Hg4ZnSe2Te3 (R3m, no. 160), -3% biaxial (11-20) strain at constant perpendicular cell length by LC-ωPBE+SOC (remark: doubtful: the cell isn't fully relaxed) => ΔE vs. the undeformed cell 24.29 meV atom⁻¹, half-trace of the in-plane stress tensor (compression negative) -4.657 GPa
LuScTi2O7 (C2, no. 5) by r2SCAN => max. Γ phonon freq. (computed cell) 865.9 cm-1, energy of mixing ΔE_mix (reference states: Lu2Ti2O7 and Sc2Ti2O7, both in space group C2/m) 2.226 meV atom⁻¹
La6InAgZn4 (I4/mmm, no. 139), +1.2% uniaxial strain parallel to [001] by PBEsol => V/N 26.1 Å³ per atom
VRh (P2/m, no. 10) by r2SCAN (remark: without LO-TO splitting) => top zone-centre optical mode 294 cm-1
ZnHgS2 (P3m1) by Stillinger-Weber (force field) => V/N 22.3 Å³ per atom
Zr2Si (I4/mcm, no. 140), keeping the Zr2Ge lattice by HISS (remark: without LO-TO splitting) => top zone-centre optical mode 336 cm-1
TaAu5 (P4/mmm, no. 123) by r2SCAN => crystal density 18.46 g/cm^3, average nearest-neighbor distance 2.876 Å, cell length a 2.947 Å, lattice parameter c 12.08 Å, avg. NN distance at the Au site (12 neighbors) 2.920 Å
Ba2N2Te (C2/m, no. 12) by MS-PBEl => V/N 28.7 Å³ per atom
Mg4CdZnO6 (P-3m1) by HSE06 => theoretical min. direct gap 3.861 eV
Cr2Mn3Al (P4/mmm, no. 123) by WC => theoretical VBM–CBM gap 0.00 eV
PbSi3C3Sn (Pm, no. 6), keeping the GeSi3C3Sn lattice by HSE06 => theoretical VBM–CBM gap 0.00 eV
MgZnSnO4 (Imma) by WC => V/N 11.7 Å³ per atom
Ba2BiI (R-3m, no. 166) by HSE06 (remark: doubtful: it includes the strain energy of another functional's geometry) => formation energy per atom -1.56 eV atom⁻¹
CsK3Au2Bi2 (Pm, no. 6) by MGGAC => theoretical VBM–CBM gap 1.23 eV
YZn3As3 (P63/mmc) by SevenNet-0 (machine-learned potential) => min. optical phonon freq. at Γ (imag. as negative) 13.44 cm-1
rhombohedral BaTiO3, at p = 5 GPa by r2SCAN => cell length a 5.612 Å, lattice parameter c 6.882 Å, crystal density 6.188 g/cm^3, average nearest-neighbor distance 2.085 Å, distance from titanium to the closest atom in its first coordination shell 1.913 Å, volumetric change -3.687 % [experimental value: BaTiO3 (P4mm) at ambient pressure: density 5.9 g/cm³; BaTiO3 (R3m) at ambient pressure: a = 5.656, c = 6.953 Å (diffraction)]
spinel MgIn2Se4 by PBEsol => V/N 25.7 Å³ per atom
Rh3Al5 (P-6m2, no. 187) by LDA => V/N 14.2 Å³ per atom
YSc3S4 (Pm-3m, no. 221) by revTPSS => theoretical VBM–CBM gap 0.00 eV
AuAgSn (F-43m, no. 216) by N12 => V/N 22.1 Å³ per atom
MoCu3 (Pmmm, no. 47) by PBEsol => formation energy per atom 0.23 eV atom⁻¹
PtZr2S3Te3 (Cm, no. 8) by HISS => theoretical VBM–CBM gap 0.78 eV
Re2MoS5Se (Cm) by SCAN+rVV10 => conduction-band effective mass 0.81 m_0
AcLaTl2Se2S2 (P2/m, no. 10) by r2SCAN => distance from actinium to the closest atom in its first coordination shell 3.004 Å, d_max from Ac to its first coordination shell 3.108 Å
LuScN2 (P3m1) by r2SCAN+SOC => theoretical min. direct gap 0.938 eV
AlBNP (Pmm2, no. 25), +2.4% uniaxial strain parallel to [001] by HISS => theoretical VBM–CBM gap 0.00 eV
LuCuSe2 (Pnma) by HSE06 => theoretical min. direct gap 2.327 eV
CsK2I3 (P-3m1, no. 164) by optB88-vdW => conduction-band effective mass 0.33 m_0
ScSbO4 (Cmmm, no. 65), +0.8% uniaxial strain parallel to [010] by PET-OMat-S+D3(BJ) (machine-learned potential) => V/N 12.1 Å³ per atom
Li2CaThTe4 (P2/m) by CAM-B3LYP => theoretical min. direct gap 4.332 eV, arithmetic mean of the Voigt and Reuss shear moduli 13.83 GPa, polycrystalline Young's modulus (Hill) 35.87 GPa, Voigt-Reuss-Hill Poisson ratio ν_VRH 0.297, polycrystalline longitudinal sound velocity 3.001 km/s, transverse wave speed cT in a polycrystalline solid 1.612 km/s
ZrNbWN3 (P-3m1, no. 164) by HSE06 => theoretical VBM–CBM gap 0.00 eV
MgYCu2 (Fm-3m), on the lattice of MgYAu2 by LDA => density of states N(E) averaged over approximately EF ± 0.2 eV 0.868 states/eV per atom, mean carrier speed at the Fermi energy 4.307 10⁵ m/s